Calculated properties

| Formula | Symmetry | System | lab value | Functional | Remark | Result |
|---|---|---|---|---|---|---|
| Mo1 N2 V1 | P4/mmm, tetragonal | - | - | DFT (PBEsol) | - | volume 9 Å³/atom |
| CdHgMg2Se4 | Pmm2 | - | - | r2SCAN meta-GGA | doubtful: it includes the strain energy of another functional's geometry | formation energy -1.0 eV/atom |
| Ge1 Hf2 S8 Zr1 | P-42m, tetragonal | at p = 5 GPa | - | HSEsol | - | calculated band gap 1.4 eV |
| Fe3Rh3AsP2 | Pm | on the lattice of Fe3Co3AsP2 | - | DFT (PBE) | - | density of states within about 0.2 eV of the Fermi level 0.623 states/eV per atom; spin polarisation near the Fermi level -50.04 %; largest spin moment on one atom 2.146 μB |
| elemental selenium | P3$_1$21, trigonal | biaxially strained by +1.5% in the (0001) plane | - | PBEsol+D3(BJ) | doubtful: the gap is so narrow that the bands may be inverted | electron effective mass 0.06 m_e |
| In1 Te1 Tl1 | Pnma, orthorhombic | - | - | DFT (PBEsol) | without LO-TO splitting | highest zone-center phonon 96 cm-1 |
| Ag2Cu2PCl | P4mm | - | - | r2SCAN meta-GGA | doubtful: it relaxed to a cell whose proportions differ from the given one's by over 8% | formation energy 0.0 eV/atom |
| galena (PbS) | Fm-3m | at 1.5 GPa | PbS (Fm-3m) at ambient pressure: highest zone-centre phonon 65.04 cm⁻¹ (300 K, zone-centre TO phonon) | r2SCAN meta-GGA | without LO-TO splitting | highest zone-center phonon 69 cm-1 |
| dipotassium telluride | Fm-3m, cubic | biaxially strained by -1% in the (110) plane | - | DFT-LDA | - | calculated band gap 1.9 eV |
| C4 Hf1 Nb1 Ta2 | Cmmm, orthorhombic | [100] axis strained uniaxially by +1.5% | - | DFT-LDA | - | calculated band gap 0.0 eV |
| Ag1 Li1 Se1 | P2$_1$, monoclinic | biaxially strained by +0.5% in the (001) plane | - | PET-OMat-S+D3(BJ) (machine-learned potential) | doubtful | energy relative to the unstrained cell 0.259 meV/atom; mean in-plane stress, positive in tension 0.458 GPa |
| Pb2ZrTiO6 | P4/mmm | - | - | DFT (PBEsol) | - | volume 13 Å³/atom |
| ordered AlP$_{0.75}$As$_{0.25}$ | Amm2, orthorhombic | [010] axis strained uniaxially by +1.2% | - | DFT (PBEsol) | doubtful | mean electronic relative permittivity 8.605; long-wavelength refractive index (mean over directions) 2.933 |
| Li13 Sn5 | P-3m1, trigonal | - | - | r2SCAN+D3(BJ)-ATM | - | density of states within about 0.4 eV of the Fermi level 0.173 states/eV per atom |
| cadmium metasilicate | C2/m, monoclinic | - | CdSiO3 (P21/c): band gap 5.1 eV (powder, 10 K, synchrotron UV-VUV luminescence excitation edge) | r2SCAN meta-GGA | - | calculated smallest direct gap 2.344 eV |
| matlockite-type SrFCl | - | - | - | GW (G0W0 from PBEsol) | - | calculated band gap 8.6 eV |
| S1 Se1 W1 | P-3m1, trigonal | - | - | GFN1-xTB (tight binding) | - | volume 18 Å³/atom |
| magnesium metal | Im-3m, cubic | - | Mg (P63/mmc): volume 23.79 Å³/atom (diffraction) | DFT (PBEsol) | - | volume 22 Å³/atom |
| LaAs | P63/mmc | started as NiAs type | - | PBE+D3 | doubtful | density of states within about 0.2 eV of the Fermi level 0.149 states/eV per atom |
| Al2 Ga1 In1 Sb4 | P3m1, trigonal | biaxially strained by -2% in the (0001) plane | - | HSE06 hybrid DFT | - | calculated band gap 0.7 eV |
| C2 Ge1 Zn1 Zr4 | P-6m2, hexagonal | [11-20] axis strained uniaxially by -2.4% | - | SevenNet-0 (machine-learned potential) | - | volume 17 Å³/atom |
| Ba3 O9 Sn1 Ta2 | P-3m1, trigonal | - | - | r2SCAN meta-GGA | doubtful | electron effective mass 1.44 m_e |
| rock-salt TaC | Fm-3m | - | volume 11.04 Å³/atom (diffraction) | MS2 | - | volume 11 Å³/atom |
| N5 Nb1 Ti4 | R-3m, rhombohedral | - | - | DFT (PBEsol) | - | volume 10 Å³/atom |